DFT results

[DFT-PBE] Al2ScYN4 (No. 47): calculated minimum direct band gap = 0.759 eV
[GW (G0W0@PBE)] HfSSe (No. 156), +3% uniaxial strain along [0001]: calculated minimum direct band gap = 2.421 eV
[PBE0@PBE] In3P2As (No. 156): calculated minimum direct band gap = 1.739 eV
[GW (G0W0@PBE)] LiCuS (F-43m), at 8 GPa: calculated minimum direct band gap = 1.837 eV
[PBE0@PBE] ordered Mg0.5Zn0.5O (No. 166), -3% biaxial strain in the (0001) plane: calculated minimum direct band gap = 5.780 eV [experimental value: Mg0.5Zn0.5O (alloy, P63mc): band gap 4.5 eV (film)]
[PBE+D3(BJ)] demicheleite-(Br) (BiSBr), -4.5% biaxial strain in the (100) plane, other dimensions held: calculated minimum direct band gap = 2.027 eV [experimental value: BiSBr (Pnma): smallest direct gap 2.03 eV (film, photothermal deflection spectroscopy)]
[HSE06@PBE] Tl6SeO6 (No. 148): calculated minimum direct band gap = 2.358 eV
[GLLB-SC] YGaAl4N6 (Cm), +1% biaxial strain in the (001) plane: calculated minimum direct band gap = 4.651 eV
[revPBE+D3(BJ)] ordered CdSe0.25S0.75 (No. 215): calculated minimum direct band gap = 1.102 eV
[WC] HgPbSe2, 2D slab, +0.75% biaxial strain in its plane: calculated minimum direct band gap = 0.275 eV
[HSEsol] HfZrTi2O8 (Pm): calculated minimum direct band gap = 4.609 eV
[PBE+D3(BJ)] ordered MoS1.5Se0.5 (No. 11): calculated minimum direct band gap = 1.282 eV